Simulation summary

formula; symmetry; system; experiment; theory; remark; result
Pb2Al2Ba3; Immm; -; -; r²SCAN; -; electronic density of states near the Fermi level (within about 0.2 eV) 0.328 states/eV per atom
AlGa6As6Sb; Cm; -1.6% biaxial strain in the (001) plane; -; PBEsol; -; "m_h* (harmonic average over directions) 0.077 m_e; mean in-plane stress σ_∥ (positive = tensile) -2.080 GPa"
Ga3AlO6; R3; +2% biaxial strain in the (0001) plane; -; GFN1-xTB (tight binding); -; atomic volume 10.6 Å3/atom
SnCoCu2Se4; Fmm2; +1.5% shear strain between [100] and [010]; -; PET-OMat-S (machine-learned potential); -; "strain energy 0.238 meV/atom; shear stress σ_s 0.209 GPa"
high quartz (SiO2); -; -; volume 13.23 Å³/atom (diffraction); PBE; -; atomic volume 14.0 Å3/atom
Hf2InAgO6; P4/mmm; -; -; SevenNet-l3i5 (machine-learned potential); -; ΔE_f -2.18 eV/atom
WMoS4; -; freestanding sheet, +4.5% uniaxial strain in its plane, at right angles to a shortest lattice vector; -; PBE; -; conduction band minimum below the vacuum level 4.42 eV
Cd2Ba3As4; C2/m; +1% biaxial strain in the (100) plane; unstrained Cd2Ba3As4 (C2/m): volume 29.56 Å³/atom (296 K, diffraction); CHGNet 0.3.0+D3(BJ) (machine-learned potential); -; atomic volume 29.4 Å3/atom
In4NAs3; R3m; -1.2% biaxial strain in the (10-10) plane; -; PET-OMAD-S (machine-learned potential); -; atomic volume 24.5 Å3/atom
NiTlCs2F6; Fm-3m; -; -; PBE; -; atomic volume 18.9 Å3/atom
diamond-cubic Ge; Fd-3m; -; -; MS2; -; calculated direct gap E_g,dir 0.614 eV
AlPO4; P63mc; -2.4% biaxial strain in the (0001) plane; unstrained AlPO4 (phase not stated): density 2.56 g/cm³ (296 K); PBE; -; "cell length a 5.208 Å; c 8.885 Å; crystal density 1.941 g/cc; average nearest-neighbour interatomic distance 1.552 Å; shortest center-to-vertex distance in the Al coordination polyhedron 1.715 Å; longest center-to-vertex distance in the Al coordination polyhedron 1.731 Å"
VHfO4; P-4m2; -; -; LDA+U; -; magnetic moment 0.17 μB per atom
Ta2SrBaO6; P4/mmm; -; -; MACE-MPA-0 (machine-learned potential); -; compression modulus 171 GPa
LiGaS2; R-3m; -; -; PET-OMat-S (machine-learned potential); -; compression modulus 59 GPa
Ta6ZrC7; R-3m; +1% uniaxial strain along [0001]; -; PET-OMAD-S (machine-learned potential); -; atomic volume 11.2 Å3/atom
Ga5P2As3; R3m; +2.25% uniaxial strain along [11-20], other dimensions held; -; PET-OMAD-S+D3(BJ) (machine-learned potential); -; "strain energy 4.339 meV/atom; uniaxial stress (tension positive) 2.914 GPa"
TlMn2P3; P-6m2; at 9 GPa; -; PBEsol; -; atomic volume 14.3 Å3/atom
SiP2O7; P6_3/m; +1.5% biaxial strain in the (0001) plane; -; PBEsol; -; strain component in the direction normal to (0001) -0.410 %
PtAsF; -; freestanding sheet, +3% uniaxial strain in its plane, at right angles to a shortest lattice vector, other dimensions held; -; PBEsol; doubtful; conduction band minimum below the vacuum level 4.23 eV
HgSe; P6_3/mmc; -; HgSe (F-43m): volume 27.98 Å³/atom (diffraction); LDA; -; atomic volume 22.8 Å3/atom
vacancy-ordered double perovskite PtRb2Br6; -; -; -; PBE; -; "G_Hill 5.17 GPa; E_VRH 13.21 GPa; elastic stiffness c11 15.18 GPa; elastic stiffness c12 7.19 GPa; elastic stiffness c44 6.15 GPa"
HfMoN2; P-3m1; -; -; LAK; doubtful; electronic density of states near the Fermi level (within about 0.2 eV) 0.440 states/eV per atom
TmCo2Si2; I4/mmm; -; -; SCAN; -; calculated energy gap 0.00 eV
RuLaBa2O6; P-1; -; -; WC; -; magnetic moment 0.30 μB per atom
AlGaInAs3; Imm2; -; -; PBE; doubtful: the gap is so narrow that the bands may be inverted; average electron effective mass 0.02 m_e
GeSiO4; Cmmm; -1.6% uniaxial strain along [100]; -; GLLB-SC; -; average electron effective mass 0.39 m_e
Ga2Ca3O5Cl2; I4/mmm; -; -; r²SCAN+D3(BJ); -; m_h* (harmonic average over directions) 1.428 m_e
CuKH2O2; C2; at 2.5 GPa; -; HSE06; -; calculated energy gap 4.25 eV
Sn3SiO8; Cmmm; -; -; PBE+D3(BJ); -; calculated energy gap 0.74 eV
rhombohedral Al4C3; R-3m; +3% biaxial strain in the (0001) plane; unstrained Al4C3 (R-3m): volume 11.42 Å³/atom (diffraction); r²SCAN; -; atomic volume 12.0 Å3/atom
CuGaSSe; Cc; +1.5% biaxial strain in the (001) plane, other dimensions held; unstrained CuGaSSe (I-42d): band gap 2.08 eV (experimental value quoted from Samanta); HSE06+D3(BJ)-ATM; -; calculated energy gap 1.40 eV